Compound & Space group & Case & observed & Theory & Result \\
\hline
ordered Rb$_{2}$Al$_{2.5}$In$_{0.5}$ & Imm2 & (001) in-plane biaxial strain of +1% & - & r2SCAN & lattice parameter a 6.475 Å; b 16.04 Å; unit-cell parameter c 6.520 Å; mass per unit volume 2.902 g/cc; average nearest-neighbour interatomic distance 3.066 Å; min. In–1NN distance 2.720 Å \\
NbS2 & P-6m2 & - & NbS2 (P-6m2): a = 3.29 Å (film, 1 layer, 30 K, LEED); NbS2 (rhombohedral, R3m): density = 4.4 g/cm³ (298 K) & r²SCAN+D3(BJ) & lattice parameter a 3.330 Å; unit-cell parameter c 6.512 Å; mass per unit volume 4.168 g/cc; average nearest-neighbour interatomic distance 2.470 Å; min. S–1NN distance 2.470 Å; distance from sulfur to the furthest atom in its first coordination sphere 2.470 Å \\
Sn$_{4}$Co$_{3}$ & R$\bar{3}$m & - & - & HSE06 & volume per atom 17 Å³/atom \\
Pb$_{4}$Ni$_{3}$ & R$\bar{3}$m & - & - & r2SCAN & volume per atom 21 Å³/atom \\
NbPt3 & Pm-3m & -0.75% uniaxial strain along [001] & - & MACE-MPA-0 (machine-learned potential) & strain energy E$_{s}$ 0.525 meV atom⁻¹; uniaxial stress σ (positive in tension) -1.395 GPa \\
niccolite (nickel monoarsenide) & - & - & formation enthalpy = -72 kJ/mol (hexagonal, 298 K) & PET-OMat-S (machine-learned potential) & E$_{f}$ -0.3 eV per atom \\
B7N3P3As & Imm2 & - & - & PET-OMAD-S (machine-learned potential) & E$_{f}$ -0.3 eV per atom \\
silver hexafluorotantalate & P4$_{2}$/mcm & - & - & PET-MAD-S 1.6 (machine-learned potential) & E$_{f}$ -3.0 eV per atom \\
NaBaHgBi & F-43m & - & - & LAK & volume per atom 36 Å³/atom \\
NbZn2Ge & P4/mmm & - & - & PBEsol & incompressibility 136 GPa \\
Mg$_{4}$BC & P$\bar{3}$m1 & P$\bar{3}$m1-type order, 100% pairs of dissimilar atoms & - & PBEsol & theoretical bandgap energy 0.0 eV \\
Zr2PtS4Se2 & Cm & - & - & rev-vdW-DF2 & theoretical bandgap energy 0.7 eV \\